CuPt2W (space group #123)
functional: LDA
volume: 13.9 Å³ per atom

HgTe (space group P42/mnm), +1.5% biaxial strain in the (001) plane
functional: PBEsol
volume: 37.1 Å³ per atom
lab value: unstrained HgTe (F-43m): volume 33.70 Å³/atom (diffraction)